Calculated properties

According to PET-MAD-S 1.6 (machine-learned potential), InGaAl2P4 [Amm2] has an atomic volume of 21.7 Å3/atom.
According to PBEsol, SrAs2Se3S [P1] has an atomic volume of 27.3 Å3/atom.
According to r2SCAN, Ag$_{3}$CoAl$_{4}$ [P4/mmm] has an atomic volume of 15.0 Å3/atom.
According to r2SCAN, Mg6ZnO7 [I4/mmm] (+0.8% biaxial strain in the (110) plane) has an atomic volume of 9.4 Å3/atom.
At the SevenNet-l3i5 (machine-learned potential) level, TiNb$_{5}$N$_{6}$ [R32] shows an atomic volume of 10.9 Å3/atom.
According to r2SCAN, NaSe [P6$_{3}$/mmc] has an atomic volume of 25.3 Å3/atom.
At the r2SCAN+SOC level, IrAg7 [Fm-3m] (-1.5% biaxial strain in the (001) plane) shows an atomic volume of 16.6 Å3/atom.
According to PET-MAD-S 1.6 (machine-learned potential), BaSrCl$_{4}$ [P4/nmm] ((2+2) SL) has an atomic volume of 30.7 Å3/atom.
At the rev-vdW-DF2 level, Zr$_{2}$InN [P6$_{3}$/mmc] shows an atomic volume of 17.4 Å3/atom.
According to LAK, TiV$_{3}$CN$_{3}$ [Pm-3m] has an atomic volume of 9.2 Å3/atom.
At the PET-OMat-S (machine-learned potential) level, Y$_{2}$ZnNi$_{3}$ [R-3m] shows an atomic volume of 16.2 Å3/atom.
At the B3LYP level, wulfenite (PbMoO$_{4}$) [I4$_{1}$/a] (at a pressure of 6 GPa) shows an atomic volume of 14.6 Å3/atom. When PbMoO4 (I41/a) at ambient pressure is measured, the volume is 14.88 Å³/atom (diffraction).
According to PBEsol+D3(BJ), w-BN [P6$_{3}$mc] has an atomic volume of 5.8 Å3/atom. As measured, BN (F-43m) has a volume of 5.91 Å³/atom (diffraction).
At the PET-MAD-S 1.6 (machine-learned potential) level, Hg$_{2}$SnGeP$_{4}$ [I-4] shows an atomic volume of 23.9 Å3/atom.
At the AM05 level, HgSnSe [P3m1] shows an atomic volume of 27.0 Å3/atom.
According to MACE-MPA-0 (machine-learned potential), In$_{2}$Ga$_{2}$Al$_{2}$Sb$_{5}$As [P1] has an atomic volume of 30.6 Å3/atom.
According to SCAN, Y$_{3}$CuZn$_{2}$Al$_{3}$ [P-62m] has an atomic volume of 19.5 Å3/atom.
According to PBEsol, Cs$_{2}$AuCl [Cmcm] has an atomic volume of 40.0 Å3/atom.
According to rVV10, SnCl$_{2}$ [C2/m] ((100) biaxial strain, ε = +2.4%) has an atomic volume of 27.9 Å3/atom. As measured, unstrained SnCl2 (Pnma) has a volume of 26.49 Å³/atom (diffraction).
At the PBEsol level, Cu$_{4}$Ag [C2/m] shows an atomic volume of 12.5 Å3/atom.
At the r2SCAN level, MgBeZn$_{4}$Te$_{6}$ [P3m1] shows an atomic volume of 28.4 Å3/atom.
At the PBEsol level, La$_{3}$Ag [P4/mmm] shows an atomic volume of 29.8 Å3/atom.
According to HSE06, KNaIn$_{2}$I$_{4}$ [P2/m] has an atomic volume of 42.2 Å3/atom.
At the r2SCAN+D3(BJ)-ATM level, RbCuO [I4/mmm] shows an atomic volume of 21.4 Å3/atom. In experiments on it, the volume is 22.04 Å³/atom (diffraction).
According to LDA, In$_{2}$Al$_{2}$PSb$_{3}$ [P-4m2] has an atomic volume of 29.0 Å3/atom.
According to vdW-DF-cx, Nb4Ir [I4/m] has an atomic volume of 16.9 Å3/atom.
According to EAM (force field), Pd$_{2}$Ag$_{2}$Al [I4/mmm] (remark: doubtful: it relaxed to a cell whose proportions differ from the given one's by over 8%) has an atomic volume of 15.9 Å3/atom.
At the r2SCAN+rVV10 level, Ca$_{2}$Pb$_{3}$O$_{8}$ [C2/m] (at a pressure of 10 GPa) shows an atomic volume of 13.9 Å3/atom.
According to HSE06, RbLiSnCl$_{6}$ [P312] ((0001) biaxial strain, ε = -0.8%) has an atomic volume of 30.5 Å3/atom.
According to r2SCAN, AgHfVO5 [C2/c] (remark: doubtful: it relaxed to a cell whose proportions differ from the given one's by over 8%) has an atomic volume of 14.2 Å3/atom.
According to MACE-MPA-0 (machine-learned potential), BeZn$_{2}$CdSeTe$_{3}$ [Pm] (at a pressure of 2 GPa) has an atomic volume of 27.0 Å3/atom.
According to AM05, NaGeP [P6$_{3}$mc] has an atomic volume of 21.6 Å3/atom.